Simulation summary

Task: estimate the r²SCAN result for NaCl-type CdTe.
Answer: volume 28.1 Å³/atom
In the lab, CdTe (F-43m) shows a volume of 34.01 Å³/atom (diffraction).

Q: What does PET-OMAD-S (machine-learned potential) give for Li2ZnSnS4 (I-42m)?
A: The volume is 20.7 Å³/atom.

Task: estimate the GGA-PBEsol result for TiNi6Ge3Si3 (P-6m2).
Answer: volume 12.3 Å³/atom

Q: What does SevenNet-0 (machine-learned potential) give for LiEuHfWO6 (F-43m)?
A: The volume is 13.3 Å³/atom.

Task: estimate the PET-OMat-S (machine-learned potential) result for LiBiGe2O6 (P4/mmm) (at 12 GPa).
Answer: volume 10.3 Å³/atom

Task: estimate the PBE+D3(BJ) result for HfPtTe4 (P2/m).
Answer: volume 27.0 Å³/atom

Task: estimate the GGA-PBEsol result for Mg2BVO6 (R3) (-1.5% [11-20] uniaxial strain).
Answer: volume 9.4 Å³/atom

Q: What does PET-OMAD-S (machine-learned potential) give for K2CuAs (Cmcm) (under biaxial strain of -2.25% in the (001) plane)?
A: The volume is 26.3 Å³/atom.

Task: estimate the rSCAN result for Ni (Fm-3m).
Answer: volume 10.5 Å³/atom
When it is measured, the volume is 10.94 Å³/atom (diffraction).

Task: estimate the AM05 result for NaSnP (P6_3mc) (under biaxial strain of +1% in the (10-10) plane).
Answer: volume 25.8 Å³/atom

Q: What does r²SCAN+D4 give for wurtzite AlAs (-1.2% [11-20] uniaxial strain)?
A: The volume is 22.5 Å³/atom.
Experiment gives unstrained AlAs (F-43m) a volume of 22.67 Å³/atom (diffraction).

Q: What does GGA-PBE give for SnSiC2 (P6_3mc) (-0.5% [0001] uniaxial strain)?
A: The volume is 13.3 Å³/atom.

Task: estimate the MACE-MPA-0 (machine-learned potential) result for CsVMo2O8 (P-3m1) (at 4 GPa).
Answer: volume 17.9 Å³/atom
In the lab, CsVMo2O8 (P-3m1) at ambient pressure shows a volume of 18.45 Å³/atom (diffraction).

Q: What does MACE-MPA-0 (machine-learned potential) give for MgZn4O5 (I-4m2) (under biaxial strain of +3% in the (110) plane)?
A: The volume is 12.5 Å³/atom.

Task: estimate the PBE+D3(BJ) result for MoVS4 (P-6m2) (under biaxial strain of -2.4% in the (0001) plane).
Answer: volume 16.2 Å³/atom

Q: What does LAK give for Pb2HfTiO6 (P4mm)?
A: The volume is 13.8 Å³/atom.

Task: estimate the GGA-PBEsol result for Fe6PtAu (P4/mmm) (+1.5% [110] uniaxial strain).
Answer: volume 12.7 Å³/atom

Q: What does r²SCAN+D3(BJ) give for HfZrTi2Se8 (P3m1) (under biaxial strain of -1% in the (0001) plane)?
A: The volume is 23.2 Å³/atom.

Task: estimate the GGA-PBEsol result for FeSbS2Te2 (P-6m2).
Answer: volume 21.5 Å³/atom

Task: estimate the r²SCAN result for Hf2TiMoSi4 (Pm) (under biaxial strain of -1% in the (001) plane).
Answer: volume 15.5 Å³/atom

Task: estimate the GGA-PBEsol result for W3Mo (P2/m) (-0.75% [100] uniaxial strain).
Answer: volume 15.6 Å³/atom

Q: What does PBE+D3 give for LiF (Fm-3m)?
A: The volume is 8.0 Å³/atom.
Measurements on it find a volume of 8.17 Å³/atom (diffraction).

Task: estimate the PET-MAD-S 1.6 (machine-learned potential) result for cubic ScB12 (under biaxial strain of -2.25% in the (110) plane).
Answer: volume 7.5 Å³/atom
Measurements on unstrained ScB12 (Fm-3m) find a volume of 7.80 Å³/atom (diffraction).

Q: What does PET-OMat-S (machine-learned potential) give for Y2InN3 (P-3m1)?
A: The volume is 14.1 Å³/atom.